First-principles data

| formula | space group | system | theory | volume [Å³/atom] | lab value |
|---|---|---|---|---|---|
| Ca2Ti2SnO8 | C2/m | - | rigid-ion Morse (force field) | 13.1 | - |
| tetragonal In4NPAs2 | P-4m2, no. 115 | - | GFN1-xTB (tight binding) | 24.2 | - |
| tetragonal Ti4WCu3 | P4/mmm, no. 123 | - | EAM (force field) | 15.3 | - |
| tetragonal Ta2Ir5RuGe4 | I4/mmm, no. 139 | - | GGA-PBEsol | 14.5 | - |
| rhombohedral Ga2NAs | R3m, no. 160 | - | r²SCAN | 16.8 | - |
| trigonal Cd3Be5S4Se4 | P3m1, no. 156 | - | r²SCAN+D4 | 19.4 | - |
| rhombohedral LaNiO3 | - | uniaxial [1-100] strain of +2.4% | r²SCAN+SOC | 11.2 | unstrained LaNiO3 (R-3c): volume 11.30 Å³/atom (diffraction) |
| orthorhombic sulfur dioxide | Aea2, no. 41 | under 1 GPa pressure | r²SCAN+D3(BJ) | 15.8 | SO2 (Aea2) at ambient pressure: volume 18.45 Å³/atom (143 K, diffraction) |